Computed values

At the LDA level, ZnGeSe$_2$ in P4mm, no. 99 shows a density of states within about 0.2 eV of the Fermi level of 0.247 states/eV per atom and a mean Fermi velocity of 5.588 10⁵ m/s.
At the r2SCAN level, rhombohedral BaTiO3 in R3m (-1% uniaxial strain along [0001]) shows a calculated band gap of 3.01 eV. In experiments on BaTiO3 (P4mm), the band gap is 3.3 eV (n-type).
According to rev-vdW-DF2, TlI-type SnS has a volume of 24.1 Å³ per atom. Measurements on SnS (Pnma) find a volume of 24.31 Å³/atom (diffraction).
At the PBE level, Mg$_3$Ho$_7$Fe$_2$ in Cm, no. 8 shows a volume of 25.1 Å³ per atom.
According to r2SCAN, AlCd2 in I4/mmm (on the lattice of AlAu2) has a calculated band gap of 0.00 eV.
At the PBE+D3(BJ) level, Zr$_4$SSe$_6$Te in P3m1, no. 156 (-1% biaxial strain in the (0001) plane) shows a strain normal to the (0001) plane of 0.403 %.
According to r2SCAN, CsLiTeO$_4$ in I-4, no. 82 has a calculated band gap of 3.69 eV.
According to r2SCAN, MgCd$_3$Cu$_2$O$_6$ in P3m1, no. 156 (+0.8% biaxial strain in the (0001) plane) has a volume of 13.7 Å³ per atom.
At the LDA level, TiMoS2Se2 in P-6m2 shows a calculated band gap of 0.00 eV.
According to PW91, LiTaO$_3$ in R-3c, no. 167 (-1.5% uniaxial strain along [1-100]) has a volume of 10.8 Å³ per atom. As measured, unstrained LiTaO3 (R3c) has a volume of 10.57 Å³/atom (293 K, diffraction).
According to SevenNet-l3i5 (machine-learned potential), Sr$_2$TiPbO$_6$ in Amm2, no. 38 has a lowest optical phonon at the zone centre (negative if imaginary) of 56.70 cm⁻¹.
According to HSEsol, Ga3As2Sb in I-4m2 has a calculated band gap of 0.50 eV.